First-principles data

According to DFT-PBE, α-germanium nitride (under biaxial strain of -1.6% in the (0001) plane) has an average electron effective mass of 0.25 m_e.
According to PBE0@PBE, potassium thallium iodide (KTlI₂) (P-3m1, trigonal) has a computed bandgap energy of 4.30 eV.
At the rigid-ion Morse (force field) level, tausonite (strontium titanate) (under an applied pressure of 6 GPa) shows a V/N of 11.7 A^3/atom. In the lab, SrTiO3 (Pm-3m) at ambient pressure shows a volume of 11.85 Å³/atom (diffraction).
According to DFT-PBE, strontium chromium nitride (Sr₃CrN₃) (P6₃/m, hexagonal) (under an applied pressure of 2.5 GPa) has a V/N of 19.0 A^3/atom.
According to DFT (LDA), ZrTi3Se8 (C222) has a N(E) within ~0.4 eV of EF of 0.412 states/eV per atom.
According to DFT-PBEsol, K2LuAgI6 (Fm-3m) has a V/N of 40.2 A^3/atom.
According to Stillinger-Weber (force field), ordered HgS₀.₆Se₀.₂Te₀.₂ (R3m, rhombohedral) (under biaxial strain of -3% in the (0001) plane) has an elastic strain energy of 14.13 meV atom⁻¹ and an average in-plane normal stress (+ tensile, − compressive) of -2.881 GPa.
According to DFT-PBE, a sheet of MoReS4 has a N(E) within ~0.2 eV of EF of 0.547 states/eV per atom.
At the MACE-MPA-0 (machine-learned potential) level, Cs2HfI6 (Fm-3m) shows an isotropic shear modulus μ (Hill approximation) of 3.19 GPa, a Hill-averaged Young's modulus of 8.19 GPa, a c11 of 8.84 GPa, a c12 of 5.06 GPa, a c44 of 4.53 GPa and a polycrystalline Poisson's ratio ν (Hill average) of 0.284.
According to DFT-PBEsol, intermetallic NiAg₃ (P4/mmm, tetragonal) (-1.5% strain applied along the [110] axis) has a V/N of 15.0 A^3/atom.
According to AM05, ruthenium nickel germanide (RuNiGe₂) (P2₁, monoclinic) (under biaxial strain of +1.5% in the (010) plane) (remark: doubtful) has a N(E) within ~0.2 eV of EF of 0.225 states/eV per atom.
According to DFT-PBEsol, ordered CuIn₀.₅Al₀.₅O₂ (P2/m, monoclinic) has a hole effective mass mh* harmonically averaged over directions of 1.085 m_e.
According to DFT-PBEsol, MgTiO3 (Pm-3m) has a density of 3.614 g/cm^3, an avg. NN distance rNN of 2.062 Å, a unit-cell parameter a of 3.808 Å and an average distance from the Mg site to its 12 nearest neighbors of 2.693 Å. As measured, MgTiO3 (hexagonal, R-3) has a density of 4 g/cm³ (approximate).
At the r²SCAN+D3(BJ) level, molybdenum rhenium sulfide (Mo₃ReS₈) (Imm2, orthorhombic) (under biaxial strain of +2% in the (010) plane) shows a unit-cell parameter a of 3.227 Å, a cell length b of 24.33 Å, a c of 5.612 Å, a density of 5.507 g/cm^3, an avg. NN distance rNN of 2.399 Å and a shortest center-to-vertex distance in the Mo coordination polyhedron of 2.397 Å.
At the DFT-PBE level, cobalt indium antimonide (Co₂InSb) (P2₁, monoclinic) shows an average distance from the Co site to its 7 nearest neighbors of 2.649 Å.
According to PET-OMat-S+D3(BJ) (machine-learned potential), Zr2GeSiO8 (I-4) (+2% biaxial strain in the (100) plane) has an elastic strain energy of 8.551 meV atom⁻¹ and an average in-plane normal stress (+ tensile, − compressive) of 6.445 GPa.
At the DFT-PBEsol level, intermetallic Co₃Cu₄ (R-3m, rhombohedral) shows a formation energy from the elements of 0.13 eV per atom.
At the MACE-MPA-0 (machine-learned potential) level, magnesium cadmium oxide (Mg₆CdO₇) (R-3m, rhombohedral) shows a formation energy from the elements of -2.57 eV per atom.
At the PET-MAD-S 1.6 (machine-learned potential) level, L10 IrNb shows a V/N of 16.0 A^3/atom. As measured, it has a volume of 15.66 Å³/atom (diffraction).
At the DFT-r2SCAN level, CdO₃SZn₃ (Pm, monoclinic) (under biaxial strain of +1.5% in the (001) plane) (remark: without LO-TO splitting) shows a highest Γ-point phonon frequency of 538 cm⁻¹.
According to GFN1-xTB (tight binding), Pb5STe4 (I4/mmm) (+2.25% shear strain between [001] and [100]) has an elastic strain energy of 0.596 meV atom⁻¹ and a shear component of the stress tensor of 0.292 GPa.
At the SevenNet-l3i5 (machine-learned potential) level, copper scandium gallium oxide (Cu₂ScGaO₄) (P-3m1, trigonal) (remark: without LO-TO splitting) shows a highest Γ-point phonon frequency of 730 cm⁻¹.
At the DFT-PBEsol level, lead tin titanium oxide (Pb₂SnTiO₆) (P4mm, tetragonal) shows a hole effective mass mh* harmonically averaged over directions of 0.658 m_e.
At the DFT-PBEsol level, niobium manganese silicide (NbMnSi) (P-62m, hexagonal) shows a unit-cell parameter a of 6.367 Å, a c of 3.434 Å, a density of 7.271 g/cm^3 and an avg. NN distance rNN of 2.436 Å. In the lab, NbMnSi (P-62m) shows a = 6.416, c = 3.553 Å (Fe2P type, 293 K).